evGW0@r2SCAN predicts that trigonal HgBe5S3Se3 (P3m1, no. 156) has a theoretical energy gap of 2.62 eV. PET-OMat-S (machine-learned potential) predicts that tetragonal RbKCa2P2 (P4mm, no. 99) has a frequency of the lowest Γ-point optical mode (negative values denote imaginary frequencies) of 48.27 cm^-1. rev-vdW-DF2 predicts that monoclinic Pt3S4TeSe (Cm, no. 8) has an enthalpy of formation of -0.45 eV atom⁻¹. evGW@r2SCAN predicts that tetragonal Ga5PAs4 (I-4m2, no. 119) has a theoretical direct band gap of 1.843 eV. Experiment gives GaP0.2As0.8 (alloy, F-43m) a band gap of 1.65 eV (300 K, direct, electroreflectance). DFT (LDA) predicts that rhombohedral zinc silicon nitride (ZnSiN2) (R3m, no. 160) ((10-10) plane strained biaxially by -1.5%) has a theoretical direct band gap of 0.925 eV. DFT (LDA) predicts that monoclinic VNi5 (C2/m, no. 12) (uniaxial [001] strain of +0.5%) has a DOS near EF (about ±0.2 eV) of 1.040 states/eV per atom. SevenNet-l3i5 (machine-learned potential) predicts that MoCo3 (Pm-3m) has a mean atomic volume of 11.6 Å^3/atom. Experiment gives MoCo3 (P63/mmc) a volume of 11.69 Å³/atom (diffraction). DFT (r2SCAN) predicts that Ca2Mg3Zn (R-3m) has an a of 6.061 angstrom, a lattice constant c of 14.64 angstrom, a density of 2.336 g/cc and an average distance from each atom to its closest neighbor of 3.168 angstrom.